DFT results

Formula	Symmetry	Case	Method	Remark	Result	experiment
WC-type NbN	No. 187	external pressure of 12 GPa	r2SCAN	-	mean density of states in a window of roughly ±0.2 eV centred on E_F 0.089 states/eV per atom	-
rhombohedral KBe2BO3F2	No. 155	-	HSE06@PBE	-	theoretical E_gap 8.03 eV	optical gap 9.7 eV (7 K, lowest)
rutile HfO2	P42/mnm	-	GW (G₀W₀@PBE)	-	theoretical E_gap 5.52 eV	HfO2 (phase not stated): band gap 6.07 eV
Tl2Sn2H5Br	P4/mmm	at 1 GPa	r2SCAN	-	lattice parameter a 4.387 Å; length of lattice vector c 10.23 Å; D_calc 6.166 g cm⁻³; ⟨d_NN⟩ 2.372 Å; avg. 1NN shell distance (Tl site) 2.980 Å	-
rhombohedral MoSn3S8	No. 166	-3.6% (11-20) biaxial strain, out-of-plane dimension fixed	PBE	-	total magnetic moment per atom 0.16 μB/atom	-
NdIrGe3	I4mm	-	PET-OMat-S (machine-learned potential)	-	enthalpy of formation -0.65 eV/atom	-
monoclinic PtNi3Ti2Si2	No. 6	under uniaxial strain of +2.4% in the [001] direction	PBEsol	-	mean density of states in a window of roughly ±0.2 eV centred on E_F 0.450 states/eV per atom; strain energy E_s 2.489 meV/atom; stress along the uniaxial loading direction (positive for tension) 2.725 GPa	-
rhombohedral SnGe4SiN8	No. 160	-	PET-OMAD-S (machine-learned potential)	without LO-TO splitting	highest Γ-point phonon frequency 905 cm⁻¹	-
tetragonal PbSnO2	No. 99	-	rVV10	-	average volume per atom 19.6 Å^3/atom	-
tetragonal ordered InP0.25As0.75	No. 121	-	PET-OMat-S (machine-learned potential)	-	average volume per atom 28.8 Å^3/atom	-
Na3PtMnO4	Cmcm	-	PBE+U	-	largest atomic spin magnetic moment 3.770 μ_B	-
trigonal NbSiC2	No. 156	under uniaxial strain of +1.5% in the [1-100] direction	PBE	-	mean density of states in a window of roughly ±0.2 eV centred on E_F 0.223 states/eV per atom	-